{"formula": "AgNiIn (100) surface", "sg": "#107", "case": "t_film = 6.3 Å", "xc": "r2SCAN", "computed E_gap [eV]": 0.0}
{"formula": "ordered Zr₀.₅Ti₀.₅Si (100) surface", "sg": "#11", "case": "t_film = 15.4 Å", "xc": "PBE", "computed E_gap [eV]": 0.0}
{"formula": "ordered Si₀.₅Ge₀.₅", "sg": "#40", "xc": "PBE0@PBE", "computed E_gap [eV]": 1.6, "experimental value": "Si0.5Ge0.5 (alloy, amorphous): optical gap 1.45 eV (film, hydrogenated a-Si,Ge:H, about 50 at.% Ge, glow discharge, Tauc plot)"}
{"formula": "KCl", "xc": "PBE+D3", "computed E_gap [eV]": 5.3, "experimental value": "band gap 8.5 eV (NaCl structure, approximate value)"}
{"formula": "Pb2SeSO6", "case": "sheet", "xc": "r2SCAN", "computed E_gap [eV]": 4.1}
{"formula": "ordered GaP₀.₄As₀.₆ (112̄0) surface", "sg": "#160", "case": "t_film = 7.9 Å", "xc": "HSEsol", "computed E_gap [eV]": 1.6, "experimental value": "bulk GaP0.4As0.6 (alloy, F-43m): band gap 1.91 eV (300 K)"}
{"formula": "TaVSe₈", "sg": "#89", "xc": "RPBE", "computed E_gap [eV]": 0.0}
{"formula": "In₃NAs₂", "sg": "#156", "xc": "PBEsol", "computed E_gap [eV]": 0.0}